Simulation summary

Within r2SCAN+D3(BJ), CClN in No. 107 is found to have an average volume per atom of 23 Å^3/atom. In the lab, CClN (Pmmn) shows a volume of 21.63 Å³/atom (diffraction).

Si3GeC2 in No. 36 (+0.5% uniaxial strain along [100]) was studied in PBEsol, where its hole effective mass mh* harmonically averaged over directions equals 0.674 m_e, its total energy per atom referenced to zero strain equals 0.250 meV/atom and its uniaxial stress (tension positive) equals 1.476 GPa.

Within r2SCAN, FeCo3Pd in No. 44 (remark: doubtful: it includes the strain energy of another functional's geometry) is found to have a formation energy from the elements of 0.0 eV per atom.

Mn3Se4 in No. 227 (on the lattice of Ni3Se4) was studied in r2SCAN, where its mean NN distance equals 2.312 angstrom and its average distance from the Mn site to the atoms in its nearest-neighbour shell equals 2.377 angstrom.